DFT results

BiSbI6, sheet by PET-OMAD-S (machine-learned potential) (remark: without LO-TO splitting) => highest phonon wavenumber at q = 0 (without LO–TO splitting) 158 cm-1
monoclinic O5 Sb1 Ta1 (space group Pm, monoclinic) by GGA-PBE => shortest Sb–X distance (X in the first shell) 1.933 Å
monoclinic Ge3 Se3 Sn1 Te1 (space group Pm, monoclinic) by GLLB-SC => calculated band-gap energy 0.97 eV
monoclinic Ga4 S3 Se1 (space group Pm, monoclinic) by SevenNet-l3i5 (machine-learned potential) => isotropic shear modulus μ (Hill approximation) 13.99 GPa, Young's modulus (Voigt–Reuss–Hill average) 35.71 GPa, polycrystalline Poisson's ratio ν (Hill average) 0.277, longitudinal acoustic velocity (polycrystalline average) 3.426 km/s, vt (polycrystal) 1.904 km/s, ΘD (elastic) 217.6 K
monoclinic Fe1 O2 Se2 Ta1 (space group P2/m, monoclinic) by PET-OMat-S (machine-learned potential) => bulk modulus B0 102 GPa
orthorhombic Pt1 Si1 Zr1 (space group Pnma, orthorhombic) by PET-OMAD-S (machine-learned potential) => V/N 16.0 Å³/atom; vs lab value: volume = 16.17 Å³/atom (295 K, diffraction)
orthorhombic Ge2 Si1 (space group Pmn2_1, orthorhombic) by r²SCAN => calculated band-gap energy 0.71 eV
K2Be2AsP (space group P-6m2) by PET-OMAD-S (machine-learned potential) => isotropic shear modulus μ (Hill approximation) 35.00 GPa, Young's modulus (Voigt–Reuss–Hill average) 82.46 GPa, elastic constant C11 127.7 GPa, elastic constant C12 24.70 GPa, elastic constant C13 8.57 GPa, elastic constant C33 67.92 GPa
ScTaO4 (space group Cmc21), at 15 GPa by GGA-PBE => calculated band-gap energy 3.78 eV
tetragonal Ca1 O6 Sn1 Ti2 (space group P4/mmm, tetragonal) by GGA-PBEsol (remark: without LO-TO splitting) => highest phonon wavenumber at q = 0 (without LO–TO splitting) 814 cm-1
monoclinic Re2 Sn1 Te8 W1 (space group Pm, monoclinic), at 2 GPa by PBE+D3(BJ) => V/N 24.2 Å³/atom
tetragonal lead dibromide (PbBr2) (space group P4_2/mnm, tetragonal), -1% biaxial strain in the (001) plane by GGA-PBE => me* 0.48 m_e
monoclinic Cd1 Hg3 Se2 Te2 (space group Pm, monoclinic), -3.6% biaxial strain in the (001) plane by GGA-PBEsol => unit-cell edge length a 7.460 Å, lattice constant b 4.315 Å, unit-cell parameter c 7.935 Å, crystal density 7.715 g/cm^3, average nearest-neighbour interatomic distance 2.663 Å, shortest Te–X distance (X in the first shell) 2.753 Å
rhombohedral Ge3 Pt4 Si1 (space group R3, rhombohedral) by GGA-PBE => V/N 16.3 Å³/atom
cubic C3 N1 Sc4 (space group Pm-3m, cubic) by GGA-PBEsol (remark: without LO-TO splitting) => highest phonon wavenumber at q = 0 (without LO–TO splitting) 494 cm-1
ZrTaC2 (space group R-3m), +2.4% uniaxial strain along [0001], other dimensions held by rev-vdW-DF2 => DOS near EF (about ±0.2 eV) 0.287 states/eV per atom, average vF 7.277 10⁵ m/s, energy relative to the unstrained structure 10.81 meV/atom, applied uniaxial stress (σ > 0 for tension) 11.96 GPa
monoclinic Ni3 Pd2 Pt1 Si3 (space group Pm, monoclinic), +2% biaxial strain in the (001) plane, other dimensions held by r²SCAN+rVV10 => DOS near EF (about ±0.2 eV) 0.242 states/eV per atom
tetragonal In1 N2 Sc1 (space group P4/mmm, tetragonal), +1% uniaxial strain along [001], other dimensions held by r²SCAN => calculated lowest direct band-gap energy E_dir 1.225 eV
trigonal S3 Te1 W2 (space group P3m1, trigonal) by PBE+D3(BJ) => calculated band-gap energy 0.52 eV
trigonal Al1 As1 Ga2 P2 (space group P3m1, trigonal) by GGA-PBE => bulk modulus B0 72 GPa
monoclinic Ge2 N4 Si1 (space group Cc, monoclinic), +3% biaxial strain in the (100) plane by PET-MAD-S 1.6 (machine-learned potential) => energy relative to the unstrained structure 25.97 meV/atom, mean in-plane stress σ∥ (positive = tensile) 12.76 GPa
ZrHfO4 (space group P4/mmm) by MACE-MPA-0 (machine-learned potential) => enthalpy of formation -3.55 eV per atom
Ga2TiO5 (space group C2/c), +0.8% uniaxial strain along [010] by GGA-PBE => unit-cell edge length a 10.09 Å, lattice constant b 5.070 Å, unit-cell parameter c 7.046 Å, crystal density 5.257 g/cm^3, average nearest-neighbour interatomic distance 1.933 Å, shortest O–X distance (X in the first shell) 1.883 Å
S3 Se3 Sn2 Ti1, ultrathin sheet, -0.5% uniaxial strain along a shortest lattice vector by r²SCAN => calculated lowest direct band-gap energy E_dir 0.857 eV
BaTi2O5 (space group C2) by GGA-PBEsol => unit-cell edge length a 16.84 Å, lattice constant b 3.910 Å, unit-cell parameter c 9.422 Å, crystal density 5.160 g/cm^3, average nearest-neighbour interatomic distance 1.948 Å, lattice parameter β (conventional cell) 103.0 deg; vs lab value: a = 16.909, b = 3.937, c = 9.419 Å (single crystal, on the paper's own axes), density = 5.2 g/cm³ (monoclinic, single crystal)
rhombohedral Cd5 S1 Se2 Te2 (space group R3m, rhombohedral), -4.5% biaxial strain in the (0001) plane, other dimensions held by PET-OMat-S (machine-learned potential) => energy relative to the unstrained structure 41.23 meV/atom, mean in-plane stress σ∥ (positive = tensile) -5.124 GPa
CaPbF4 (space group P4/mmm) by PET-MAD-S 1.6 (machine-learned potential) => enthalpy of formation -3.41 eV per atom
orthorhombic Eu1 Gd2 O3 (space group Imm2, orthorhombic) by MACE-MPA-0 (machine-learned potential) => V/N 19.8 Å³/atom
tetragonal La2 O6 V1 Zn1 (space group P4/mmm, tetragonal) by HSE => magnetization M 0.10 μ_B/atom
GeSi2O6 (space group C2) by HSE03 => calculated band-gap energy 6.39 eV
trigonal Ir1 Ni7 Si4 (space group P-3m1, trigonal) by GGA-PBE => enthalpy of formation -0.50 eV per atom
monoclinic K2 Se5 Sn2 (space group C2/c, monoclinic) by GGA-PBE (remark: doubtful) => harmonic mean of the directional hole effective masses 0.819 m_e